First-principles data

W3MoSSe7 (space group P3m1, #156) was studied in PBE0@PBE, where its calculated min. direct gap equals 2.395 eV. ZnCdGeSiO6 (space group R3, #146) was studied in PBEsol+D3(BJ), where its calculated min. direct gap equals 2.656 eV. Within LDA, WMoS2Se2 (space group P-6m2, #187) ((0001)-plane biaxial strain: +2.4%) is found to have a calculated min. direct gap of 0.448 eV. As measured, WMoS2Se2 (alloy, P63/mmc) has an optical gap of 1.74 eV (nanostructure, UV-Vis absorbance). Ga3AlP2Sb2 (space group Pmm2, #25) was studied in r2SCAN+D3(BJ), where its calculated min. direct gap equals 0.633 eV. Cs3RbF4 (space group Cmmm, #65) (under uniaxial strain of +0.75% in the [100] direction) was studied in PBE0@PBE, where its calculated min. direct gap equals 7.990 eV. Within HSE06@PBE, cubic CsPbF3 (space group Pm-3m) (+1.5% biaxial strain in the (001) plane) is found to have a calculated min. direct gap of 4.043 eV. Within LDA, Ba3SrTe4 (space group Pm-3m, #221) is found to have a calculated min. direct gap of 1.758 eV. Pb3ZrTi2O9 (space group Pm, #6) was studied in r2SCAN+rVV10, where its calculated min. direct gap equals 2.598 eV.